| crystal | symmetry | system | experimental value | functional | calculated band gap [eV] |
|---|---|---|---|---|---|
| Ir4P5N3 | P1 | - | - | HSE06 | 0.9 |
| ordered Ga0.4Al0.6P0.2Sb0.8 | C2 | - | - | HSE03 | 0.9 |
| Sn2Cu2La3 | Immm | (100) surface, film 10.9 angstroms in thickness | - | r2SCAN | 0.0 |
| barium yttrium niobate | Fm-3m | - | band gap 3.8 eV (powder, diffuse reflectance) | HSE06@PBE | 4.9 |
| Cu2BaTe2 | Pnma | - | - | HSEsol | 1.3 |
| Au6Ba2Ge3 | P-62m | (10-10) surface, film 20.5 angstroms in thickness | - | r2SCAN | 0.0 |
| W2TaZrC4 | P21/m | - | - | r²SCAN+SOC | 0.0 |
| Ta3B2 | P4/mbm | (101) surface, film 7.2 angstroms in thickness | - | HSE12s | 0.0 |